Calculated properties

r2SCAN predicts that MgZn2Se2Te in Imm2 (remark: without LO-TO splitting) has a maximum zone-center phonon frequency (no LO-TO splitting) of 281 cm⁻¹. PET-OMAD-S (machine-learned potential) gives NiB in Pnma (remark: without LO-TO splitting) a maximum zone-center phonon frequency (no LO-TO splitting) of 782 cm⁻¹. PET-OMat-S+D3(BJ) (machine-learned potential) gives ZrSHCl in R3m (+2.4% uniaxial strain along [1-100], other dimensions held) (remark: without LO-TO splitting) a maximum zone-center phonon frequency (no LO-TO splitting) of 1318 cm⁻¹. WC predicts that BaCaN4 in C2 (-3% biaxial strain in the (001) plane) (remark: without LO-TO splitting) has a maximum zone-center phonon frequency (no LO-TO splitting) of 1551 cm⁻¹. r2SCAN gives B3PAsSb in P3m1 (-2.25% biaxial strain in the (0001) plane) (remark: without LO-TO splitting) a maximum zone-center phonon frequency (no LO-TO splitting) of 802 cm⁻¹. PBEsol predicts that Tl2LiAgThO4 in Cm (remark: without LO-TO splitting) has a maximum zone-center phonon frequency (no LO-TO splitting) of 668 cm⁻¹. PBEsol gives ZnYPd2 in P4/mmm (remark: without LO-TO splitting) a maximum zone-center phonon frequency (no LO-TO splitting) of 200 cm⁻¹. r2SCAN predicts that In2CoNiSb2 in R3m (+0.5% biaxial strain in the (10-10) plane) (remark: without LO-TO splitting) has a maximum zone-center phonon frequency (no LO-TO splitting) of 192 cm⁻¹. PBEsol gives LaGaAl3 in I4mm (remark: without LO-TO splitting) a maximum zone-center phonon frequency (no LO-TO splitting) of 345 cm⁻¹. MACE-MPA-0 (machine-learned potential) gives Fe3PtMn2 in Cmmm (remark: without LO-TO splitting) a maximum zone-center phonon frequency (no LO-TO splitting) of 222 cm⁻¹. HISS gives CoNiCu in I4mm (remark: without LO-TO splitting) a maximum zone-center phonon frequency (no LO-TO splitting) of 249 cm⁻¹. PBEsol gives VMo7 in P4/mmm (remark: without LO-TO splitting) a maximum zone-center phonon frequency (no LO-TO splitting) of 282 cm⁻¹. HSE06 gives Ti2NiPd in P4mm (remark: without LO-TO splitting) a maximum zone-center phonon frequency (no LO-TO splitting) of 302 cm⁻¹. PBEsol gives BaAuIn3 in I4mm (remark: without LO-TO splitting) a maximum zone-center phonon frequency (no LO-TO splitting) of 152 cm⁻¹. r2SCAN+D4 gives Mg2C in Fm-3m (+3% biaxial strain in the (001) plane) (remark: without LO-TO splitting) a maximum zone-center phonon frequency (no LO-TO splitting) of 387 cm⁻¹. GFN1-xTB (tight binding) predicts that ZrS3 in P21/m (-1% uniaxial strain along [100]) (remark: doubtful: it relaxed to a cell whose proportions differ from the given one's by over 8%; without LO-TO splitting) has a maximum zone-center phonon frequency (no LO-TO splitting) of 468 cm⁻¹. Experimentally, unstrained ZrS3 (P21/m) has a highest zone-centre phonon of 529 cm⁻¹ (298 K, Ag mode, Raman). PET-OMat-S (machine-learned potential) gives Cu2HgSnSTe3 in Cm (at 1.5 GPa) (remark: without LO-TO splitting) a maximum zone-center phonon frequency (no LO-TO splitting) of 287 cm⁻¹. PBEsol predicts that AgGaTe2 in I-42d (remark: without LO-TO splitting) has a maximum zone-center phonon frequency (no LO-TO splitting) of 200 cm⁻¹. rVV10 gives YHBr2 in P63/mmc (remark: without LO-TO splitting) a maximum zone-center phonon frequency (no LO-TO splitting) of 1090 cm⁻¹. r2SCAN+D4 gives CsSrCO3F in P-6m2 (remark: without LO-TO splitting) a maximum zone-center phonon frequency (no LO-TO splitting) of 1448 cm⁻¹. HSE06 predicts that Ti2Sn in I4/mmm (on the lattice of Hf2Sn) (remark: without LO-TO splitting) has a maximum zone-center phonon frequency (no LO-TO splitting) of 208 cm⁻¹. HSE06 predicts that Cu2HgSiS4 in Pc (remark: without LO-TO splitting) has a maximum zone-center phonon frequency (no LO-TO splitting) of 526 cm⁻¹. CHGNet 0.3.0+D3(BJ) (machine-learned potential) gives ZnSe in P3m1 (remark: without LO-TO splitting) a maximum zone-center phonon frequency (no LO-TO splitting) of 205 cm⁻¹. Measurements on ZnSe (zinc blende, F-43m) find a highest zone-centre phonon of 205 cm⁻¹ (powder, 300 K, Raman scattering). PET-MAD-S 1.6 (machine-learned potential) predicts that Au8SF6 in R-3 (remark: without LO-TO splitting) has a maximum zone-center phonon frequency (no LO-TO splitting) of 377 cm⁻¹. MACE-MPA-0 (machine-learned potential) predicts that Hf2SSeTe2 in Imm2 (remark: without LO-TO splitting) has a maximum zone-center phonon frequency (no LO-TO splitting) of 234 cm⁻¹. PET-OMat-S (machine-learned potential) gives NaLiZnPbSe4 in Pc (remark: without LO-TO splitting) a maximum zone-center phonon frequency (no LO-TO splitting) of 311 cm⁻¹. PBEsol gives RbGaSbH in P3m1 (remark: without LO-TO splitting) a maximum zone-center phonon frequency (no LO-TO splitting) of 1561 cm⁻¹. PET-OMAD-S (machine-learned potential) gives CaY3Pt4Mg2 in C2 (remark: without LO-TO splitting) a maximum zone-center phonon frequency (no LO-TO splitting) of 326 cm⁻¹. PBEsol gives Pb2GaNbO6 in P4/mmm (remark: without LO-TO splitting) a maximum zone-center phonon frequency (no LO-TO splitting) of 715 cm⁻¹. PBEsol gives CaMg3Se4 in Cm (remark: without LO-TO splitting) a maximum zone-center phonon frequency (no LO-TO splitting) of 299 cm⁻¹. SevenNet-l3i5 (machine-learned potential) predicts that YInSe2 in R-3m (remark: without LO-TO splitting) has a maximum zone-center phonon frequency (no LO-TO splitting) of 154 cm⁻¹. SevenNet-l3i5 (machine-learned potential) gives Er2ScInO in P4/mmm (remark: without LO-TO splitting) a maximum zone-center phonon frequency (no LO-TO splitting) of 301 cm⁻¹.